Simulation summary

We ran PBE+U on orthorhombic GdRuSn (space group Pnma, no. 62) and found that its cell volume per atom is 22.2 Å3/atom.
When orthorhombic MgZn$_2$O$_3$ (space group Cmc2$_1$, no. 36) ((010) in-plane biaxial strain of +1%) is calculated with PBE (remark: doubtful), the reciprocal of the direction-averaged inverse hole effective mass is 0.798 m_e.
When L10 iron palladium (space group P4/mmm, no. 123) (antiferromagnetic order between adjacent (110) planes) is calculated with PBEsol, the max. atomic spin moment m$_s$ is 2.667 μ_B and the energy relative to the ferromagnetically initialized state is 310.2 meV per Fe atom. Experimentally, FePd (P4/mmm) has an ordered moment of 3.01 μB (for Fe, extrapolated from room temperature to 0 K, by neutron diffraction).
We ran PET-MAD-S 1.6 (machine-learned potential) on O3-lithium cobaltate ((11$\bar{2}$0) in-plane biaxial strain of -1%) (remark: without LO-TO splitting) and found that its highest optical phonon frequency at Γ is 605 cm⁻¹. Experiment gives unstrained LiCoO2 (rhombohedral layered, R-3m) a highest zone-centre phonon of 595 cm⁻¹ (Raman spectroscopy).
When elemental silver (Ag) is calculated with LDA, the B$_0$ is 135 GPa. Experimentally, Ag (Fm-3m) has a bulk modulus of 102 GPa (cubic, 298 K, adiabatic).
We ran PET-OMAD-S (machine-learned potential) on cubic YGa$_3$ (space group Pm$\bar{3}$m, no. 221) (constrained to the ScGa$_3$ lattice) and found that its frequency of the lowest Γ-point optical mode (negative values denote imaginary frequencies) is 118.1 cm⁻¹.
We ran PBEsol on RhNiAl2 (space group P4/mmm) (at 1.5 GPa) and found that its cell volume per atom is 12.5 Å3/atom.
We ran rVV10 on tetragonal CdSnSe$_2$ (space group P4mm, no. 99) and found that its mean Fermi speed is 4.486 10⁵ m/s.